First-principles data

formula; space group; system; method; atomic volume [Å³/atom]; experiment
Ga2NSb; P3m1; at 10 GPa; DFT (LDA); 16.2; -
Co4Al3Ge; Pmmm; -3% uniaxial strain along [001]; PET-OMat-S (machine-learned potential); 11.7; -
Ag1 Al1 Ti1; P6₃/mmc, #194; -; PET-OMat-S (machine-learned potential); 16.8; -
parawollastonite-type CdSiO₃; -; +1% axial strain in the [010] direction; DFT-r2SCAN; 12.8; unstrained CdSiO3 (P21/c): volume 12.62 Å³/atom (293 K, diffraction)